Calculated properties

* Fe14Y2B (#136): r2SCANh spin moment of Y 0.46 μB, spin moment of Fe 3.11 μB, spin moment of B 0.29 μB [experiment: ordered moment = 2.71 μB (for Fe, 20 K, 4e site, neutron diffraction)]
* Fe3Y (#166): MS2 spin moment of Y 0.26 μB, spin moment of Fe 2.47 μB [experiment: ordered moment = 1.77 μB (polycrystal, for Fe, 2 K, mean over Fe sites)]